| Formula | Space group | System | experiment | Functional | Remark | Result |
|---|---|---|---|---|---|---|
| tetragonal Ga3As2Sb | I-4m2, No. 119 | - | - | r2SCAN | - | E_form -0.35 eV per atom |
| tetragonal Fe2PtNi | I4/mmm, No. 139 | - | - | EAM (force field) | - | K0 173 GPa |
| rhombohedral BiMn2SbO6 | R3, No. 146 | - | - | PET-OMat-S (machine-learned potential) | - | K0 77 GPa |
| tetragonal BaSrZrTiO6 | I-4, No. 82 | - | - | PBEsol | - | cell volume per atom 13.2 Å3/atom |
| 2H-WSSe | - | - | WSSe (P3m1): optical gap = 1.84 eV (film, 1 layer, photoluminescence band centre) | r2SCAN+rVV10 | - | calculated bandgap 0.90 eV |
| Al2AsSb | P3m1 | on the lattice of Ga2AsSb | - | PBEsol | - | calculated smallest direct gap 0.318 eV |
| orthorhombic GaAl2N3 | C222, No. 21 | under biaxial strain of +2% in the (100) plane | GaAl2N3 (alloy, P63mc): band gap = 4.87 eV (film, optical transmittance and reflectance) | PBE0@PBE | - | calculated smallest direct gap 4.973 eV |
| hexagonal LiO | P63/mmc | -0.75% biaxial strain in the (0001) plane | - | r2SCAN | doubtful | hole effective mass (harmonic mean over directions) 3.139 m0 |
| tetragonal Ag2CuAl9 | P4/mmm, No. 123 | under biaxial strain of +2.4% in the (001) plane | - | PBEsol | - | mean density of states in a window of roughly ±0.4 eV centred on EF 0.364 states/eV per atom; energy relative to the unstrained structure 8.239 meV/atom; mean biaxial stress (tension positive) 3.638 GPa |
| rhombohedral GaAl3S6 | R-3, No. 148 | - | - | PBEsol | - | cell volume per atom 17.9 Å3/atom |
| rhombohedral Mg2SnGeO6 | R3, No. 146 | - | - | AM05 | - | cell volume per atom 10.7 Å3/atom |
| trigonal GaAlSeS | P3m1, No. 156 | under biaxial strain of -1.2% in the (0001) plane | - | HSE06@PBE | - | calculated smallest direct gap 2.834 eV |
| tetragonal LaNiSi | I41md, No. 109 | under biaxial strain of -4.5% in the (001) plane | - | WC | - | mean density of states in a window of roughly ±0.2 eV centred on EF 0.820 states/eV per atom; energy relative to the unstrained structure 39.79 meV/atom; mean biaxial stress (tension positive) -6.625 GPa |
| Si7C4Ge3 | Imm2 | -3.6% biaxial strain in the (001) plane, other dimensions held | - | PBEsol | - | calculated bandgap 0.00 eV |
| glaserite-type K3NaSe2O8 | P-3m1, No. 164 | - | - | LDA | doubtful | hole effective mass (harmonic mean over directions) 4.150 m0 |
| WC-type NbN | P-6m2, No. 187 | under biaxial strain of -1% in the (0001) plane | unstrained NbN (δ, cubic, Fm-3m): band gap = 0 eV (a metal, no gap) | PBE | - | calculated bandgap 0.00 eV |